Task: estimate the GFN1-xTB (tight binding) result for orthorhombic GaAlAs2 [C222, orthorhombic] (+1.5% biaxial strain in the (010) plane).
Answer: volume 23.1 Å³ per atom

Task: estimate the GGA-PBE result for trigonal GaSc2BN4 [P3m1, trigonal].
Answer: hole mass (harmonic mean over directions) 0.629 m_e

Task: estimate the GGA-PBE result for argutite (GeO2) (remark: doubtful).
Answer: mean electronic relative permittivity 4.563 and long-wavelength refractive index (mean over directions) 2.136
In experiments on it, the electronic permittivity is 4.4 (along c) and the refractive index is 2.016 (crystalline, 6-coordinated Ge, at 589 nm, mean over crystal directions if anisotropic).

Q: What does PBEsol+U give for trigonal CdZn5S6 [P3m1, trigonal]?
A: The computed smallest direct gap is 1.624 eV.